{"compound": "Mn3HgS3Se", "space_group": "Pm, no. 6", "method": "PET-OMat-S+D3(BJ) (machine-learned potential)", "bulk modulus [GPa]": 57}
{"compound": "Ruddlesden-Popper Ba2ZrO4", "space_group": "I4/mmm", "method": "rigid-ion Morse (force field)", "volume [Å^3/atom]": 17, "experiment": "volume = 17.16 Å³/atom (diffraction)"}